When the monoclinic Nb8V2Mo(100) surface in C2/m, No. 12 (film 22.6 angstroms in thickness) is calculated with HSEsol, the calculated band-gap energy is 0.00 eV.
When the monoclinic Zn2Sn2GeO8(100) surface in C2/m, No. 12 (film 15.6 angstroms in thickness) is calculated with HSE06@PBE, the calculated band-gap energy is 3.44 eV.
We ran SCAN+rVV10 on monoclinic Ba5SrSO5 in Cm, No. 8 and found that its calculated band-gap energy is 2.83 eV.
When the trigonal TaMo5(10-10) surface in P-3m1, No. 164 (film 15.5 angstroms in thickness) is calculated with HSEsol+SOC, the calculated band-gap energy is 0.00 eV.
When the tetragonal Nb2Ru3Al(110) surface in P4/mmm, No. 123 (film 8.7 angstroms in thickness) is calculated with vdW-DF, the calculated band-gap energy is 0.00 eV.
We ran hybrid DFT (HSE06) on the (110) surface of HfMoN in P4/nmm (9.0 Å film) and found that its calculated band-gap energy is 0.00 eV.
We ran DFT (r2SCAN) on monoclinic ZnSnP2O8 in C2/m, No. 12 and found that its calculated band-gap energy is 3.49 eV.
We ran DFT-PBEsol on a (001) slab of ZrAuAl2 (film thickness ~13 Å, plane indexed on the ordered lattice) and found that its calculated band-gap energy is 0.00 eV.
We ran DFT-PBEsol on the (0001) surface of rhombohedral Ni (nickel) in R-3m, No. 166 (film 12.0 angstroms in thickness) and found that its calculated band-gap energy is 0.00 eV. Experimentally, bulk Ni (phase not stated) has a band gap of 0 eV (a metal, no gap).
We ran hybrid DFT (HSE06) on monoclinic Pd2Cu2Sn in C2/m, No. 12 and found that its calculated band-gap energy is 0.00 eV.
When cubic antiperovskite Na3TeH is calculated with hybrid DFT (HSE06), the calculated band-gap energy is 3.51 eV.
We ran HSE06+D3(BJ) on monoclinic VCl3 (vanadium(III) chloride) in C2/m, No. 12 (remark: doubtful) and found that its calculated band-gap energy is 2.54 eV. Measurements on VCl3 (R-3) find a band gap of 2.08 eV (film, 1 layer, 4.3 K, scanning tunnelling spectroscopy).
When orthorhombic HfNb2TiO8 in Cmm2, No. 35 is calculated with hybrid DFT (HSE06), the calculated band-gap energy is 0.00 eV.
We ran DFT (r2SCAN) on monoclinic RbSnCl3 (rubidium tin trichloride) in P2_1/m, No. 11 and found that its calculated band-gap energy is 3.36 eV.
When a (0001) film of Ag3Ga2 (about 11 Å thick, with Sn for the outermost Ga) is calculated with TM, the calculated band-gap energy is 0.00 eV.
We ran HSEsol on a (110) slab of YZrZn2 (approximately 7 Å thick, indexed in the ordered unit cell, with La on the outermost Y sites) and found that its calculated band-gap energy is 0.00 eV.
When rhombohedral BaLa3 in R-3m, No. 166 is calculated with hybrid DFT (HSE06), the calculated band-gap energy is 0.00 eV.
We ran B1WC on monoclinic LaLuW3O12 in Cc, No. 9 and found that its calculated band-gap energy is 5.09 eV.
When trigonal Ba2NH (barium nitride hydride) in P-3m1, No. 164 is calculated with hybrid DFT (HSE06), the calculated band-gap energy is 2.35 eV.
We ran hybrid DFT (HSE06) on the rhombohedral Ta2NbIn2Se6(10-11) surface in R32, No. 155 (film 10.1 angstroms in thickness) and found that its calculated band-gap energy is 0.00 eV.
When WMo2S3Te3 in Cm is calculated with HISS, the calculated band-gap energy is 1.04 eV.
When the hexagonal VMoSi(10-10) surface in P-62m, No. 189 (film 5.7 angstroms in thickness) is calculated with DFT (LDA), the calculated band-gap energy is 0.00 eV.
When the tetragonal Mg2HgZnS4(100) surface in I-42m, No. 121 (film 8.5 angstroms in thickness) is calculated with HISS+SOC, the calculated band-gap energy is 2.99 eV.
We ran hybrid DFT (HSE06) on tetragonal Gd2CoAl4Ge2 in I4/mmm, No. 139 and found that its calculated band-gap energy is 0.00 eV.
We ran HISS on the (100) surface of K2HOCl in P21/m (12.1 Å film) and found that its calculated band-gap energy is 5.64 eV.
We ran hybrid DFT (HSE06) on the (100) surface of LaNiAs2 in P4/nmm (5.9 Å film) and found that its calculated band-gap energy is 0.00 eV.
We ran hybrid DFT (HSE06) on the trigonal Ti6In2O(10-10) surface in P-3m1, No. 164 (film 5.1 angstroms in thickness) and found that its calculated band-gap energy is 0.00 eV.
We ran vdW-DF on YWN2 in Pnma and found that its calculated band-gap energy is 0.00 eV.
When the (001) surface of Pb2PdCl6 in P21/c (16.1 Å film) is calculated with DFT-PBEsol, the calculated band-gap energy is 1.58 eV.
We ran hybrid DFT (HSE06) on a (001) slab of NbRhPt3 (~8 Å thick ({110} of the parent tetragonal lattice), outermost Nb replaced by Ta) and found that its calculated band-gap energy is 0.00 eV.
We ran HISS on the (100) surface of Mg2SnSiAs4 in I-4 (15.0 Å film) and found that its calculated band-gap energy is 1.80 eV.
We ran r2SCAN+rVV10 on Co2Ru4Ge2Si in Amm2 and found that its calculated band-gap energy is 0.00 eV.